First-principles data

When the (010) face of Al3BNP3 [Cm] (3.5 Å film) is calculated with DFT (r2SCAN), the computed minimum direct band gap is 2.660 eV.

We ran HSEsol on the (001) face of MgCu4P2 [P4_2/mnm] (9.3 Å film) (remark: doubtful: it includes the strain energy of another functional's geometry) and found that its surface formation energy is 1.04 J m-2.

We ran r2SCAN+rVV10 on Ca2AsI [R-3m] and found that its volume is 30.4 Å3/atom. As measured, it has a volume of 31.10 Å³/atom (diffraction).

When GdRu2B2 [Fddd] is calculated with PBEsol+U+SOC, the computed electronic band gap is 0.00 eV.